Within DFT-PBE, Hf$_2$ZrTiO$_8$ (space group I$\bar{4}$2m, No. 121) is found to have a volume of 11.1 Å3/atom.
A 2D sheet of tungsten disulphide was studied in rev-vdW-DF2, where its mean 2D Young's modulus equals 147.2 N/m.
HfTi3O8 (space group C2/m) (+3% biaxial strain in the (100) plane) was studied in DFT-PBEsol, where its volume equals 11.1 Å3/atom.
Within DFT-PBEsol, Li$_4$YVO$_6$ (space group C2, No. 5) is found to have a volumetric mass density of 3.874 g/cm^3, a mean nearest-neighbour distance of 1.967 Å, a lattice parameter a of 5.151 Å, a unit-cell parameter b of 9.010 Å, a c of 5.198 Å and an interaxial angle β in the conventional cell of 110.5 degrees.
NiCo$_2$B (space group Pnma, No. 62) was studied in DFT-PBEsol, where its largest Ni–ligand distance in the first coordination shell equals 2.022 Å.
Within DFT-PBEsol, BST 50/50 (space group P4/mmm, No. 123) (+1% axial strain along [001] at fixed cross-section) is found to have a mean nearest-neighbour distance of 2.127 Å, a distance from strontium to the closest atom in its first coordination shell of 2.750 Å and a largest Sr–ligand distance in the first coordination shell of 2.784 Å.
NbReB (space group Fmmm, No. 69) (under uniaxial strain of -1.5% in the [001] direction) was studied in DFT-PBE, where its largest Nb–ligand distance in the first coordination shell equals 3.087 Å and its average transverse strain equals 0.430 %.
Within DFT-PBE, Lu4Sb2O (space group I4/mmm) is found to have a volume of 23.0 Å3/atom.
Within revPBE+SOC, WC-type niobium mononitride (+0.75% (11$\bar{2}$0) biaxial strain) is found to have a computed band-gap energy of 0.00 eV. In experiments on unstrained NbN (phase not stated), the band gap is 0 eV (a metal, no gap).
TaAl (space group P$\bar{6}$m2, No. 187) was studied in DFT-r2SCAN, where its volume equals 17.0 Å3/atom.
AuCuPtSn (space group F$\bar{4}$3m, No. 216) was studied in PW91, where its mean density of states in a window of roughly ±0.2 eV centred on E$_F$ equals 0.421 states/eV per atom and its average electron speed at the Fermi level equals 8.443 10⁵ m/s.
Within MACE-MPA-0 (machine-learned potential), HfO2 (space group Pbca) (at 8 GPa) is found to have a volume of 11.3 Å3/atom. Experimentally, HfO2 (Pbca) at ambient pressure has a volume of 11.04 Å³/atom (diffraction).
Within GLLB-SC, zirconium oxide (space group Pbcn, No. 60) is found to have an effective mass of electrons of 1.48 m_0.
Within DFT-PBE, MoW (space group Cmmm) is found to have a volumetric mass density of 14.55 g/cm^3, a mean nearest-neighbour distance of 2.748 Å, a lattice parameter a of 3.169 Å, a unit-cell parameter b of 4.490 Å, a c of 4.489 Å and an average of the 8 shortest interatomic distances from the Mo site of 2.748 Å.
BaMoS3 (space group P63/mmc) was studied in DFT-PBEsol, where its lattice parameter a equals 6.640 Å, its c equals 5.756 Å, its volumetric mass density equals 4.979 g/cm^3, its mean nearest-neighbour distance equals 2.603 Å, its distance from sulfur to the closest atom in its first coordination shell equals 2.424 Å and its largest S–ligand distance in the first coordination shell equals 2.424 Å.
monoclinic GaAlO$_3$ (under uniaxial strain of +1.6% in the [100] direction) was studied in DFT-PBEsol, where its strain energy equals 1.305 meV per atom and its uniaxial stress (tension positive) equals 2.566 GPa.
NiZnO$_2$ (space group Cm, No. 8) was studied in DFT-PBEsol (remark: not the ground state), where its volumetric mass density equals 5.732 g/cm^3, its mean nearest-neighbour distance equals 1.927 Å, its lattice parameter a equals 5.501 Å, its unit-cell parameter b equals 3.221 Å, its c equals 5.410 Å and its interaxial angle β in the conventional cell equals 109.4 degrees.
Within SevenNet-l3i5 (machine-learned potential), ordered Hf$_{0.5}$Zr$_{0.5}$N (space group P$\bar{6}$m2, No. 187) is found to have an elastic modulus C$_{44}$ of 118.6 GPa, a Voigt-Reuss-Hill Poisson ratio ν$_{VRH}$ of 0.286, a longitudinal sound velocity v$_l$ (polycrystalline) of 6.581 km/s, an aggregate shear-wave velocity V$_S$ of 3.604 km/s and a Debye temperature from elastic constants of 523.0 K.
Within DFT-PBEsol, Bi$_2$RuFeO$_6$ (space group R3, No. 146) is found to have a net magnetic moment μ of 0.39 Bohr magnetons per atom.
K$_2$NiO$_2$ (space group I4/mmm, No. 139) (-3.6% (001) biaxial strain) was studied in SevenNet-l3i5 (machine-learned potential), where its lowest zone-center optical phonon frequency (negative if imaginary) equals 95.25 cm-1.
ordered GaAs$_{0.25}$P$_{0.75}$ (space group P$\bar{4}$3m, No. 215) was studied in GW (G₀W₀@PBE), where its computed band-gap energy equals 1.83 eV. Measurements on GaAs0.25P0.75 (alloy, F-43m) find a band gap of 2.12 eV (300 K, indirect, single-crystal epitaxial film, optical measurement).
Mo$_6$MnSe$_8$ (space group R$\bar{3}$, No. 148) was studied in optB88-vdW, where its maximum site-projected spin moment equals 4.076 Bohr magnetons.
Within mBJ, ScAlO3 (space group R3c) (remark: doubtful) is found to have an effective mass of electrons of 3.06 m_0.
zinc tin trioxide (space group R3c, No. 161) was studied in DFT-r2SCAN (remark: doubtful: it includes the strain energy of another functional's geometry), where its formation energy per atom equals -1.80 eV per atom.
HfZr2NbSe8 (space group Pmm2) was studied in DFT-PBEsol (remark: doubtful), where its mean density of states in a window of roughly ±0.4 eV centred on E$_F$ equals 0.386 states/eV per atom.
Within CHGNet 0.3.0 (machine-learned potential), W3MoGe3Si5 (space group Cm) (-0.8% uniaxial strain along [001]) is found to have a volume of 14.5 Å3/atom.
Within DFT-PBEsol, HfWN$_2$ (space group C2/m, No. 12) is found to have a formation energy per atom of -1.01 eV per atom.
TaMoRuCo (space group Pmmm) was studied in DFT-PBEsol, where its mean density of states in a window of roughly ±0.2 eV centred on E$_F$ equals 1.033 states/eV per atom and its average electron speed at the Fermi level equals 4.499 10⁵ m/s.
Within DFT-PBEsol, Ni$_3$Cu$_3$Sn$_2$ (space group Pm, No. 6) (under uniaxial strain of -1% in the [100] direction) is found to have a mean density of states in a window of roughly ±0.2 eV centred on E$_F$ of 0.487 states/eV per atom, a strain energy of 0.484 meV per atom and a uniaxial stress (tension positive) of -1.191 GPa.
Within DFT-r2SCAN, FeCo$_2$Si (space group Fm$\bar{3}$m, No. 225) is found to have a volume of 11.0 Å3/atom.
Within DFT-PBE, VNbC$_2$ (space group P$\bar{6}$, No. 174) is found to have a volume of 10.9 Å3/atom.
Within rev-vdW-DF2, FeNbS$_4$ (space group P2/m, No. 10) is found to have a lattice parameter a of 5.496 Å, a unit-cell parameter b of 3.323 Å, a c of 5.739 Å, a volumetric mass density of 4.389 g/cm^3, a mean nearest-neighbour distance of 2.329 Å and an interaxial angle β in the conventional cell of 91.38 degrees.